Calculated properties

Within PBE+D3(BJ), ordered Ga0.5Al0.5N (Ima2) (remark: doubtful: it includes the strain energy of another functional's geometry) is found to have a ΔHf of -0.9 eV/atom.
Within LDA, MgO (magnesium oxide) (uniaxial [111] strain of -2.4%, laterally clamped) is found to have a mean nearest-neighbor separation of 2.064 Å, a minimum distance from Mg to its nearest neighbors of 2.064 Å and a longest Mg–X distance (X = first-shell neighbor) of 2.064 Å.
V3TaC4 (P-6m2) was studied in LDA, where its ΔHf equals -0.4 eV/atom.
Within SevenNet-l3i5 (machine-learned potential), trigonal Te (P3221) (-1.6% uniaxial strain along [1-100]) is found to have a V/N of 35 Å³ per atom. Experiment gives unstrained Te (P3121) a volume of 33.94 Å³/atom (diffraction).
Al2GeSiO7 (Cm) was studied in MACE-MPA-0 (machine-learned potential), where its lowest optical phonon frequency at Γ (imaginary shown as negative) equals 43.73 cm^-1.
Within PBE, Nb2RuCN2 (C2/m) (at a pressure of 8 GPa) is found to have a unit-cell parameter a of 17.43 Å, a unit-cell edge length b of 3.131 Å, a unit cell dimension c of 5.276 Å, a ρ of 8.195 g/cc, a mean nearest-neighbor separation of 2.043 Å and an avg. NN distance at the Ru site (6 neighbors) of 2.264 Å.
Within HSE06@PBE, ordered In0.5Ga1.5O3 (R3) (uniaxial strain ∥ [0001]: +2.4%) is found to have a computed direct gap Eg,dir of 3.381 eV. Experiment gives In0.5Ga1.5O3 (alloy, monoclinic beta-Ga2O3 type (dominant), C2/m) a band gap of 4.55 eV (film).
CsO3Cl (Pnma) ((001) biaxial strain, ε = +3.6%) was studied in PET-OMat-S (machine-learned potential), where its total energy per atom referenced to zero strain equals 2.417 meV atom⁻¹ and its mean biaxial stress (tension positive) equals 0.390 GPa.
CoPdCaP2 (I-4m2) was studied in PBE, where its ΔHf equals -0.8 eV/atom.
Within GFN1-xTB (tight binding), SnPb4Se5 (I4/mmm) ((001) biaxial strain, ε = +2.4%) is found to have a V/N of 26 Å³ per atom.
MnCuO2 (P-1) ((001) biaxial strain, ε = +3%) was studied in PBEsol, where its longest Mn–X distance (X = first-shell neighbor) equals 1.944 Å and its perpendicular strain ε⊥ along the (001) normal equals -1.657 %.
Within PW91, CsCl-type CoSi (Pm-3m) is found to have a computed electronic band gap of 0.0 eV.
Al5CuRu4 (P-6m2) was studied in MACE-MPA-0 (machine-learned potential), where its bulk modulus B0 equals 156 GPa.
Within PBE, ordered TaWGe0.5Si3.5 (Imm2) is found to have a V/N of 14 Å³ per atom.
Within PET-OMat-S+D3(BJ) (machine-learned potential), chalcopyrite cadmium silicon arsenide ((001) biaxial strain, ε = +4.5%) is found to have a lowest optical phonon frequency at Γ (imaginary shown as negative) of 40.61 cm^-1.
Within rev-vdW-DF2, ordered PbS0.5Se0.25Te0.25 (Pm) is found to have a computed direct gap Eg,dir of 0.536 eV.
Within PET-OMat-S (machine-learned potential), PdCo7Fe2 (P3m1) is found to have a stiffness matrix element C44 of 38.09 GPa, an isotropic Poisson ratio (VRH) of 0.339, a speed of sound (longitudinal, polycrystalline) of 4.898 km/s, a polycrystalline transverse sound velocity of 2.420 km/s and a Debye temperature from elastic constants of 357.8 K.
α-Si3N4 (P31c) (-1% biaxial strain in the (0001) plane) was studied in GFN1-xTB (tight binding), where its total energy per atom referenced to zero strain equals 2.509 meV atom⁻¹ and its mean biaxial stress (tension positive) equals -3.539 GPa.
MoW2GeSi5 (Cm) ((100) biaxial strain, ε = +2%) was studied in r2SCAN, where its V/N equals 14 Å³ per atom.
Within PBE, MoW2TaS8 (Pmm2) (+4.5% [100]/[001] shear strain) is found to have a N(E) within ~0.4 eV of EF of 0.212 states/eV per atom.
Within rev-vdW-DF2, NbSSe (P63mc) (at 1 GPa) is found to have a N(E) within ~0.2 eV of EF of 0.954 states/eV per atom.
Within MACE-MPA-0 (machine-learned potential), KScNb2O6 (Amm2) is found to have a lowest optical phonon frequency at Γ (imaginary shown as negative) of 42.50 cm^-1.
Within SCAN, polydymite (trinickel tetrasulfide) is found to have a N(E) within ~0.4 eV of EF of 0.572 states/eV per atom.
Within PBE, TaNbAl6 (C2/m) (C2/m order with 50% unlike pairs) is found to have a N(E) within ~0.4 eV of EF of 0.161 states/eV per atom.